{"formula": "cubic Cu7LaO12", "sg": "Im-3", "xc": "r²SCAN+U with the gap of HSE06, with independent particles", "193 nm k value of the film": 1.23, "index of refraction of the film at 193 nm": 0.64}
{"formula": "cubic neodymium stannate", "sg": "Fd-3m", "case": "temperature: 300, grain: 20", "xc": "r2SCAN", "max. principal κ_L (300 K, BTE, r2SCAN) [W m⁻¹ K⁻¹]": 5.77, "average LTC at room temperature excluding isotope scattering, from r2SCAN Boltzmann transport calculations [W m⁻¹ K⁻¹]": 5.81, "four-phonon scattering fraction for heat-carrying modes at room temperature from the Boltzmann transport equation with r2SCAN [%]": 7.1, "Λ_50 at room temperature (phonon BTE, r2SCAN) [nm]": 89.1, "lattice thermal conductivity κ_a at room temperature from r2SCAN BTE calculations [W m⁻¹ K⁻¹]": 5.77, "lattice thermal conductivity along the b axis at room temperature (BTE, r2SCAN) [W m⁻¹ K⁻¹]": 5.77}
{"formula": "triclinic calcium pyrovanadate", "sg": "P-1", "xc": "HSE06", "calculated minimum direct energy gap [eV]": 4.71, "ρ_calc [g/cm³]": 3.34, "energy above the convex hull of competing phases [meV per atom]": -38, "lab value": "band gap 2.67 eV (powder, UV-visible absorption edge)"}
{"formula": "orthorhombic gallium oxychloride", "sg": "Pbca", "xc": "HSE06", "calculated band gap E_g [eV]": 4.35}
{"formula": "rhombohedral Th4Ca2P5", "sg": "R-3m", "xc": "r2SCAN", "magnetization M [μB/atom]": 0.00}
{"formula": "tetragonal ZnTi6Mg2", "sg": "I4/mmm", "xc": "r²SCAN+rVV10", "volume per atom [Å3/atom]": 17.8}
{"formula": "hexagonal Sn3Zr5O", "sg": "P63/mcm", "xc": "r2SCAN", "magnetization M [μB/atom]": 0.00}
{"formula": "CuTaSe2", "sg": "P63mc", "case": "(10-10) surface", "xc": "r2SCAN", "electron work function [eV]": 4.86}
{"formula": "Pu2C3-type yttrium sesquicarbide", "xc": "r2SCAN", "volume per atom [Å3/atom]": 14.0}
{"formula": "Ta4As3", "sg": "C2/m", "case": "(10-1) surface", "xc": "r²SCAN+rVV10", "E_surf [J m-2]": 1.07}
{"formula": "La2MoO6", "sg": "I41/acd", "xc": "r2SCAN", "compression modulus [GPa]": 104}
{"formula": "rhombohedral Al2Ca3C2O2", "sg": "R-3m", "xc": "HSE06", "calculated minimum direct energy gap [eV]": 2.89, "ρ_calc [g/cm³]": 3.19, "energy above the convex hull of competing phases [meV per atom]": 4}
{"formula": "trigonal GeSiBr", "sg": "P-3m1", "case": "temperature: 300, bands: hse06, carriers: electrons, doping: 19", "xc": "AMSET (r²SCAN's bands fitted to HSE06's, with spin-orbit coupling)", "AMSET-calculated electron mobility μ_e at room temperature [cm² V⁻¹ s⁻¹]": 416, "AMSET electron mobility along the second-best axis at room temperature [cm² V⁻¹ s⁻¹]": 623, "relative contribution of polar optical phonons to electron scattering in the pure crystal at room temperature [%]": 63, "intrinsic electron–polar-phonon scattering rate at room temperature [per ps]": 14.6, "μ_e (n = 10¹⁹ cm⁻³, 300 K, AMSET) [cm² V⁻¹ s⁻¹]": 236, "σ (AMSET, n_e = 10¹⁹ cm⁻³, T = 300 K) [S/cm]": 379}
{"formula": "Rb4Pt3S5", "sg": "Fmmm", "xc": "r2SCAN", "compression modulus [GPa]": 32}
{"formula": "orthorhombic Sc6SbS4", "sg": "Cmcm", "xc": "r2SCAN", "ΔH_f [eV per atom]": -1.77}
{"formula": "tetragonal Li7CN2", "sg": "P4/mmm", "xc": "r2SCAN", "ΔH_f [eV per atom]": -0.31}
{"formula": "rhombohedral Sn3Hg4", "sg": "R-3m", "xc": "r2SCAN", "volume per atom [Å3/atom]": 26.2}
{"formula": "Hf7TiO16", "sg": "P1", "xc": "HSE06", "largest eigenvalue of the κ_l tensor at room temperature (HSE06 + BTE) [W m⁻¹ K⁻¹]": 4.04}
{"formula": "orthorhombic TiO4Se", "sg": "P212121", "xc": "r²SCAN+rVV10", "ρ_calc [g/cm³]": 4.09, "energy of cohesion [eV per atom]": 5.24}
{"formula": "orthorhombic Ti2PdBa6O11", "sg": "Immm", "case": "gap: HSE06, wavelength: 589, thickness: 500", "xc": "r²SCAN with independent particles and HSE06's gap, at long wavelengths", "long-wavelength refractive index (IPA)": 2.12, "zero-frequency birefringence at the independent-particle level": 0.099}
{"formula": "hexagonal Re6CN", "sg": "P-6m2", "xc": "r2SCAN", "compression modulus [GPa]": 408}
{"formula": "GaAl7Te12", "sg": "Pm", "xc": "HSE06", "calculated band gap E_g [eV]": 1.36}
{"formula": "tetragonal Ge3P4", "sg": "I-42m", "xc": "r2SCAN", "magnetization M [μB/atom]": 0.00}
{"formula": "GeTe", "sg": "Pnma", "xc": "r²SCAN+rVV10", "ρ_calc [g/cm³]": 5.87, "energy of cohesion [eV per atom]": 3.29, "lab value": "GeTe (R3m): density 6.14 g/cm³, cohesive energy 589 kJ/mol (heats of formation)"}
{"formula": "BaPdO3", "sg": "P63/mmc", "xc": "r²SCAN+rVV10", "volume per atom [Å3/atom]": 13.9}
{"formula": "tetragonal rhodium vanadate", "sg": "I41md", "case": "gap: HSE06, wavelength: 450, period: 123, width: 37, height: 185", "xc": "Meep, on r²SCAN+U with the gap of HSE06", "wire-grid extinction ratio (ER) at λ = 450 nm [dB]": 31.8, "wire-grid transmission for the passed polarisation at 450 nm [%]": 65}
{"formula": "tetragonal ZrGeTe", "sg": "P4/nmm", "xc": "Meep, on r²SCAN", "wire-grid extinction ratio (ER) at λ = 365 nm [dB]": 34.7, "wire-grid transmission for the passed polarisation at 365 nm [%]": 64}
{"formula": "orthorhombic TiGeO4", "sg": "Cmmm", "xc": "r2SCAN", "ρ_calc [g/cm³]": 5.17, "energy above the convex hull of competing phases [meV per atom]": 15, "energy of cohesion [eV per atom]": 5.88}
{"formula": "tetragonal TlPS4", "sg": "I-4", "xc": "r²SCAN+rVV10", "ρ_calc [g/cm³]": 4.08, "energy above the convex hull of competing phases [meV per atom]": 77, "energy of cohesion [eV per atom]": 3.31}
{"formula": "tetragonal AlGaTc2Si2", "sg": "P4mm", "xc": "r2SCAN", "magnetization M [μB/atom]": 0.00}
{"formula": "tetragonal AlZr4C4O", "sg": "I4/m", "xc": "r2SCAN", "magnetization M [μB/atom]": 0.00}
{"formula": "Ba4Al4Si3As", "sg": "P-6m2", "xc": "r²SCAN+rVV10", "magnetization M [μB/atom]": 0.00}